Calculated properties

SrIn2O4 [Pnma] | DFT (r2SCAN) | cohesive energy 4.81 eV per atom
tetragonal europium vanadate [#141] | r2SCAN+rVV10 | energy of formation -3.03 eV/atom
cubic ytterbium monotelluride (YbTe) [#225] | BLYP (remark: without LO-TO splitting) | top optical phonon 92 cm-1; vs observed: zone-centre TO phonon 98 cm⁻¹ (IR)
orthorhombic SrPbO3 [Pnma] | DFT (r2SCAN) | calculated band gap 1.00 eV; vs observed: band gap 1.76 eV (optical)
monoclinic aluminum molybdate | RPBE | calculated least direct gap 3.73 eV
trigonal SrMn2As2 [#164] | PBE+U | spin moment of Mn 4.40 μB; vs observed: ordered moment 3.6 μB (for Mn, give or take 0.2, at 5 K, by neutron diffraction, on a single crystal)
tetragonal TlInTe2 [I4/mcm] | r2SCAN, corrected for spin-orbit coupling | energy of formation -0.45 eV/atom
FeB-type titanium monoboride | B3LYP | volume 10.7 Å³/atom; vs observed: volume 10.67 Å³/atom (diffraction)
rhombohedral gallium trifluoride (GaF3) [#167] | optB86b-vdW | energy of formation -2.70 eV/atom; vs observed: formation enthalpy -1174.9 kJ/mol (298 K)
B1 potassium fluoride | PET-OMAD, harmonic, on a structure that the potential relaxed and DFT didn't | TO phonon at Γ 174 cm⁻¹; vs observed: zone-centre TO phonon 190 cm⁻¹ (cubic)
blythite (Mn5Si3O12) | PBEsol, Reuss's bound at 300 K, on the crystal relaxed again in that | bulk modulus 137 GPa; vs observed: bulk modulus 151.6 GPa (garnet (blythite), isothermal, high-pressure X-ray diffraction)
β-manganese(II) sulfide [#216] | DFT (PBEsol) | lattice constant a 5.351 Å; vs observed: a = 5.6 Å (β, cF8)
KCu4AsS4 [P21] | BEEF-vdW | lattice constant a 6.664 Å | lattice constant b 6.525 Å | lattice constant c 9.822 Å | cell angle β 103.89 degrees
Zn3In2S6 [P3m1] | BLYP | energy of formation -0.67 eV/atom
tetragonal neodymium ditelluride (NdTe2) [#129] | revPBE | energy of formation -1.24 eV/atom
B2 HfCo | optB86b-vdW | energy of formation -0.40 eV/atom; vs observed: formation enthalpy -95 kJ/mol (experimental value quoted from Guo and Kleppa)
α-strontium metatantalate | optB86b-vdW | calculated least direct gap 3.36 eV; vs observed: band gap 4.4 eV (orthorhombic)
rocksalt sodium iodide | rev-vdW-DF2 | TO phonon at Γ 118 cm⁻¹; vs observed: zone-centre TO phonon 117 cm⁻¹ (infrared reflectivity oscillator fit)
orthorhombic Na2ZnSn2S6 [#43] | r2SCAN0 | volume 25.6 Å³/atom; vs observed: volume 25.28 Å³/atom (293 K, diffraction)
tetragonal LTB (Li2B4O7) [#110] | r2SCAN0 | energy of formation -2.64 eV/atom; vs observed: formation enthalpy -2.681 eV/atom (polycrystal, 298 K, solution calorimetry)
CsDyZnTe3 [Cmcm] | r2SCAN0 (remark: 4f levels left out) | calculated least direct gap 3.04 eV; vs observed: band gap 2.12 eV (orthorhombic, approximate)
cubic gadolinium hexaboride (GdB6) [#221] | r2SCAN+D4 | bulk modulus 182 GPa; vs observed: bulk modulus 190 GPa (single crystal, 298 K, X-ray compression)
triclinic iron pyroborate (Fe2B2O5) [#2] | optB86b-vdW | lattice constant a 3.097 Å | lattice constant b 6.485 Å | lattice constant c 8.864 Å | cell angle α 102.61 degrees | cell angle β 88.03 degrees | cell angle γ 94.68 degrees; vs observed: a = 3.231, b = 6.157, c = 9.355 Å (single crystal, single-crystal diffraction, on the paper's own axes)
orthorhombic Ca10Ge16B6O51 [#32], geometry: r2SCAN | G0W0@HSE06 | calculated band gap 6.58 eV